Simulation summary

1. alpha-MnTe (space group P6$_{3}$/mmc, #194): r2SCAN meta-GGA maximum integrated spin magnetization within an atomic sphere 4.38 Bohr magnetons, mean spin splitting ⟨ΔE$_{s}$⟩ of the filled bands (topmost 1 eV) 0.266 eV, average spin splitting within 1 eV above the conduction band minimum 0.042 eV, altermagnetic stabilisation energy, min E$_{other}$ − min E$_{AM}$ 17 meV per magnetic atom; vs measured: ordered moment = 4.62 μB (single crystal, for Mn, 2 K, single-crystal neutron diffraction)
2. Ti$_{3}$Zn$_{2}$In$_{2}$ intermetallic (space group Cmmm, #65): r2SCAN meta-GGA maximum integrated spin magnetization within an atomic sphere 1.03 Bohr magnetons
3. Cm$_{2}$S$_{3}$ (space group Pnma, #62): r2SCAN meta-GGA maximum integrated spin magnetization within an atomic sphere 6.75 Bohr magnetons, altermagnetic stabilisation energy, min E$_{other}$ − min E$_{AM}$ -3.8 meV per magnetic atom
4. KNaFe$_{2}$Br$_{6}$ (potassium sodium iron bromide) (space group C2/c, #15): r2SCAN+U+rVV10 maximum integrated spin magnetization within an atomic sphere 3.53 Bohr magnetons, altermagnetic stabilisation energy, min E$_{other}$ − min E$_{AM}$ -0.4 meV per magnetic atom